r2SCAN meta-GGA gives cubic Ba2IrO6 (Fm-3m) (+1.5% biaxial strain parallel to (110)) a volume of 15.4 Å³/atom. r2SCAN meta-GGA gives orthorhombic B4BiAsSb2 (Amm2) (-0.8% biaxial strain parallel to (001)) a volume of 17.4 Å³/atom. DFT (PBEsol) predicts that orthorhombic In4CO4 (Cmc21) has a volume of 18.5 Å³/atom. HSE06+D3 gives monoclinic InGaAlTe3 (Cm) (+0.8% biaxial strain parallel to (001)) a volume of 33.3 Å³/atom. r2SCAN meta-GGA gives Tl2Li2SeTe (P4mm) a volume of 26.4 Å³/atom. GFN1-xTB (tight binding) gives monoclinic Ge (C2/m) a volume of 25.2 Å³/atom. When Ge (Fd-3m) is measured, the volume is 22.63 Å³/atom (298 K, diffraction). r2SCAN+SOC predicts that HfTi3SiC2 (Cmcm) has a volume of 13.4 Å³/atom. DFT (PBEsol) predicts that tetragonal V4CrRu (P4/mmm) has a volume of 12.6 Å³/atom. r2SCAN+D3(BJ) gives rhombohedral LaH2Cl (R-3m) a volume of 17.2 Å³/atom. DFT (PBEsol) predicts that rhombohedral Mn3GaVSe8 (R3m) (remark: doubtful) has a volume of 19.1 Å³/atom. DFT (PBEsol) predicts that MgCdHg2Se4 (P3m1) (P3m1 order with 30% unlike pairs) has a volume of 28.1 Å³/atom. DFT (PBEsol) gives cubic BaPtGe (P213) (-3% biaxial strain parallel to (001)) a volume of 24.9 Å³/atom. As measured, unstrained BaPtGe (P213) has a volume of 25.59 Å³/atom (diffraction). DFT-LDA predicts that D022 VAl3 (I4/mmm) has a volume of 14.1 Å³/atom. DFT (PBEsol) gives cubic Tl2SnF6 (Fm-3m) a volume of 17.9 Å³/atom. PET-MAD-S 1.6+D3(BJ) (machine-learned potential) gives rhombohedral ZrTiSnS6 (R3) a volume of 21.7 Å³/atom. r2SCAN meta-GGA gives NbV2Ge6 (C222) (-2.25% biaxial strain in the (010) plane) a volume of 14.5 Å³/atom. r2SCAN meta-GGA gives orthorhombic MoRu6Co (Cmm2) (+1.6% axial strain in the [010] direction) a volume of 13.5 Å³/atom. r2SCAN+rVV10 predicts that triclinic C10H14O4Pt (P-1) (P = 6 GPa) has a volume of 7.3 Å³/atom. Experiment gives C10H14O4Pt (P-1) at ambient pressure a volume of 9.54 Å³/atom (200 K, diffraction). MACE-MPA-0 (machine-learned potential) predicts that InGaNSb (P3m1) has a volume of 20.9 Å³/atom. DFT (PBEsol) gives La2InO2 (I4/mmm) (+0.8% biaxial strain in the (001) plane) a volume of 23.1 Å³/atom. HSE06+D3(BJ) predicts that 2H-NbSe2 (P63/mmc) (remark: doubtful: a label or description may not fit the structure that was computed) has a volume of 20.5 Å³/atom. In experiments on it, the volume is 21.44 Å³/atom (diffraction). BEEF-vdW gives Y2C electride (R-3m) (+1.5% biaxial strain in the (10-10) plane) a volume of 23.4 Å³/atom. As measured, unstrained Y2C (R-3m) has a volume of 22.71 Å³/atom (diffraction). r2SCAN meta-GGA gives hexagonal NaAlO2 (P63/mmc) a volume of 11.1 Å³/atom. r2SCAN meta-GGA predicts that monoclinic MoPb3S6Se2 (C2/m) has a volume of 26.7 Å³/atom.